Simulation summary

| formula | space group | case | theory | remark | result | lab value |
|---|---|---|---|---|---|---|
| Mn2Na2NiO6 | R3 | cell parameters taken from NiAg2Mn2O6 | B1WC | - | max. atomic spin moment m_s 2.889 Bohr magnetons | - |
| CuAs2O6 | P-1 | -2.4% uniaxial strain along [010] | r2SCAN+D3(BJ) | - | max. atomic spin moment m_s 0.640 Bohr magnetons; strain energy 3.738 meV atom⁻¹; σ_uniaxial (tensile > 0) -3.510 GPa | - |
| AmOBr | - | sheet | LDA+U+SOC | - | max. atomic spin moment m_s 5.696 Bohr magnetons; maximum absolute site-resolved orbital moment m_orb 1.701 Bohr magnetons | - |
| Cs3MnO4 | I-42m | - | HSE06 | - | max. atomic spin moment m_s 1.798 Bohr magnetons | - |
| α-Fe2O3 | R-3c | at 2.5 GPa | HSE06 | doubtful: the result may owe much to the strain of another method's geometry | max. atomic spin moment m_s 1.011 Bohr magnetons | Fe2O3 (hematite, R-3c) at ambient pressure: ordered moment 4.9 μB (for Fe, bulk) |
| NiO | R-3m | -0.75% uniaxial deformation along [1-100] | PBEsol | - | max. atomic spin moment m_s 1.287 Bohr magnetons; strain energy 0.254 meV atom⁻¹; σ_uniaxial (tensile > 0) -1.309 GPa | unstrained NiO (rhombohedral, R-3m): ordered moment 2 μB (for Ni, neutron diffraction) |
| Cu2NiSnO4 | P2/m | spins 90° spiral | HSE06 | - | max. atomic spin moment m_s 1.701 Bohr magnetons; ΔE with respect to the FM-start solution -0.732 meV per Ni atom | - |
| ReCs2F6 | P-3m1 | +1.5% (0001) biaxial strain, out-of-plane dimension fixed | PBEsol | - | max. atomic spin moment m_s 2.459 Bohr magnetons; strain energy 0.603 meV atom⁻¹; mean in-plane stress (negative in compression) 0.867 GPa | - |
| Ir2MnTa | P4/mmm | parallel spin configuration | r2SCAN+SOC | - | max. atomic spin moment m_s 2.926 Bohr magnetons; maximum absolute site-resolved orbital moment m_orb 0.038 Bohr magnetons | - |
| La2FeCoO6 | R-3 | - | LDA+U | - | max. atomic spin moment m_s 4.071 Bohr magnetons | - |
| CrInBF6 | P1 | moments aligned ↑↑↓ | revPBE0 | - | max. atomic spin moment m_s 3.682 Bohr magnetons; total energy with respect to the solution started from parallel spins -0.045 meV per Cr atom | - |
| CuF3 | C2/m | under +1.5% shear between [010] and [001] | r2SCAN+D3(BJ) | - | max. atomic spin moment m_s 1.124 Bohr magnetons; median optical transition energy E_med 3.580 eV; strain energy 0.104 meV atom⁻¹; σ_shear 0.187 GPa | - |
| FeLa2LiO6 | R-3 | -3% (11-20) biaxial strain, out-of-plane dimension fixed | PBEsol | not the ground state | max. atomic spin moment m_s 2.176 Bohr magnetons; strain energy 21.90 meV atom⁻¹; mean in-plane stress (negative in compression) -11.65 GPa | - |
| WCo4Al | F-43m | - | PBEsol | doubtful | max. atomic spin moment m_s 0.371 Bohr magnetons | - |
| Cr2O3 | Immm | spins 120° spiral | WC | - | max. atomic spin moment m_s 2.682 Bohr magnetons; total energy with respect to the solution started from parallel spins -55.54 meV per Cr atom | Cr2O3 (R-3c): ordered moment 2.48 μB (for Cr, by spherical neutron polarimetry) |
| NaLi2MoF6 | R-3 | - | MS1 | - | max. atomic spin moment m_s 2.592 Bohr magnetons | - |